[DFT (PBEsol)] Bi4Ta6Nb12O13 (P4/mmm), (001) surface: surface energy = 0.46 J/m²
[HSE06 hybrid DFT] CsBaCdGaTe4 (C2/c): magnetic moment = 0.00 μB per atom
[r2SCAN+D4] Sb5Te4 (P-3m1): shear modulus = 13 GPa, Young's modulus = 35 GPa
[r2SCAN meta-GGA] Ti2Be2C3 (R-3m): resistivity at 300 K of a square wire 8 nm wide in r2SCAN = 40.9 μΩ cm
[r2SCAN meta-GGA] Ti2MoC3 (P63/mmc): theoretical band gap = 0.00 eV
[r2SCAN meta-GGA] Ba3Ir3Al2 (P-62m): field gradient Vzz at Al = 4.63 10²¹ V/m², asymmetry η of the gradient at Al = 0.00, quadrupole coupling of ²⁷Al = 16.41 MHz
[Boltzmann equation in r2SCAN+U+rVV10, with Al's mass set to 184] AlMoF6 (R-3), temperature: 300, mass of: Al, mass: 184.0 (remark: without scattering by spins): lattice thermal conductivity along b at 300 K by the Boltzmann equation in r2SCAN+U, with one element's mass changed = 13.57 W/(m K), lattice thermal conductivity along c at 300 K by the Boltzmann equation in r2SCAN+U, with one element's mass changed = 18.60 W/(m K)
[r2SCAN meta-GGA] Ti3WIr4 (I4/mmm): magnetic moment = 0.00 μB per atom
[HSE06 hybrid DFT] MgZn3Be4Te8 (P-4): theoretical band gap with spin-orbit coupling = 2.50 eV, density = 5.11 g/cm³, energy above competing phases = 23 meV/atom
[r2SCAN, from the Fermi surface] NiSi2 (Fm-3m): mean plasma frequency = 5.46 eV; vs expt.: plasma energy 4.6 eV
[r2SCAN meta-GGA] CsAu4Ga4 (I4/m), (110) facet: surface energy = 0.58 J/m²
[HSE06+D3] GaS (R3m): theoretical least direct gap = 2.71 eV, theoretical band gap with spin-orbit coupling = 2.18 eV, density = 4.06 g/cm³, energy above competing phases = -86 meV/atom; vs expt.: GaS (3-layer polytype, R3m): band gap 2.53 eV (nanostructure, optical); GaS (P63/mmc): smallest direct gap 2.92 eV (modulated reflectance at room temperature), density 3.8 g/cm³
[optB86b-vdW] BiRuIrTeSe2 (Pc): formation energy = -0.27 eV per atom
[r2SCAN+rVV10] HfAs2S2 (P-3m1): magnetic moment = 0.00 μB per atom
[r2SCAN+rVV10] PbZrSi2Se6 (P312): bulk modulus = 27 GPa
[Boltzmann equation in the hybrid HSE06] VOF (I4/m), temperature: 300: mean width of the phonons, as a share of their frequency, at 300 K by the Boltzmann equation in HSE06 = 1.15 %, share of the lattice thermal conductivity that is tunnelling between modes at 300 K by the Boltzmann equation in HSE06 = 2.16 %
[r2SCAN meta-GGA] Cr4C3N (Fmm2), (311) surface, no spin: surface energy = 3.78 J/m²
[r2SCAN meta-GGA] pyrochlore Y2Ge2O7 (Fd-3m), temperature: 300: lattice thermal conductivity along c at 300 K by the Boltzmann equation in r2SCAN = 7.62 W/(m K)
[r2SCAN meta-GGA] Ti3O (R-3c), (0001) facet: surface energy = 2.36 J/m²
[r2SCANh] CaTi3O7 (C2/c): theoretical least direct gap = 3.94 eV, density = 4.07 g/cm³, energy above competing phases = 29 meV/atom
[HSE06 hybrid DFT] MgSb2O6 (P42/mnm), temperature: 300: lattice thermal conductivity in its best direction at 300 K by the Boltzmann equation in HSE06 = 32.20 W/(m K), mean lattice thermal conductivity with one isotope of each element at 300 K by the Boltzmann equation in HSE06 = 29.18 W/(m K), share of the heat-carrying phonons' scattering that is by four-phonon collisions at 300 K by the Boltzmann equation in HSE06 = 2.3 %, free path beyond which half of the heat is carried at 300 K by the Boltzmann equation in HSE06 = 105.2 nm, lattice thermal conductivity along a at 300 K by the Boltzmann equation in HSE06 = 27.07 W/(m K), lattice thermal conductivity along b at 300 K by the Boltzmann equation in HSE06 = 27.07 W/(m K)
[r2SCAN+rVV10] Cu2ZrIn (Fm-3m): magnetic moment = 0.00 μB per atom
[phonons alone in PBEsol, with the spins held in order, at 300 K] GdFeNi2 (R-3m): phonon-limited resistivity at 300 K = 49.34 μΩ cm, phonon-limited mean free path of electrons at 300 K = 7.7 nm
[r2SCAN meta-GGA] Cu3Al13O26H10 (R-3m): volume = 8.2 Å³ per atom
[HSEsol] Rb2Sn4TeCl8 (P-1): magnetic moment = 0.00 μB per atom
[r2SCAN meta-GGA] NiIr3 (Pm-3m): shear modulus = 162 GPa, Young's modulus = 416 GPa
[r2SCAN+rVV10] Ba6IrPtBi (P312): volume = 46.2 Å³ per atom
[perturbation theory (r2SCAN)] PbSnGe2Te4 (R3m), temperature: 600, bands: hse06, carriers: electrons, doping: 19: electronic permittivity, as AMSET was given it = 34.8
[r2SCAN meta-GGA] PdPb (P63/mmc): formation energy = -0.29 eV per atom
[r2SCAN+U] NiHfO3 (R3c): volume = 11.2 Å³ per atom
[strained cells' levels (r2SCAN, without spin-orbit coupling)] stannite CuZn2GaSe4 (I-42m): holes' deformation potential = 1.5 eV
[ensemble Monte Carlo (on r2SCAN's valleys corrected by HSE06)] AgInGa2As2S2 (Pmc21), bands: hse06, direction: fastest, kelvin: 300, field: 100, length: 50: maximum drift velocity of electrons = 2.18 10⁷ cm/s, field at which electrons reach 90% of their maximum velocity = 9.8 kV/cm, field at the electrons' peak velocity = 14 kV/cm, fall of the electrons' velocity between the field of its maximum and twice that field = 33 %, drift velocity of electrons at 100 kV/cm = 0.65 10⁷ cm/s, mean energy of electrons at 100 kV/cm = 0.822 eV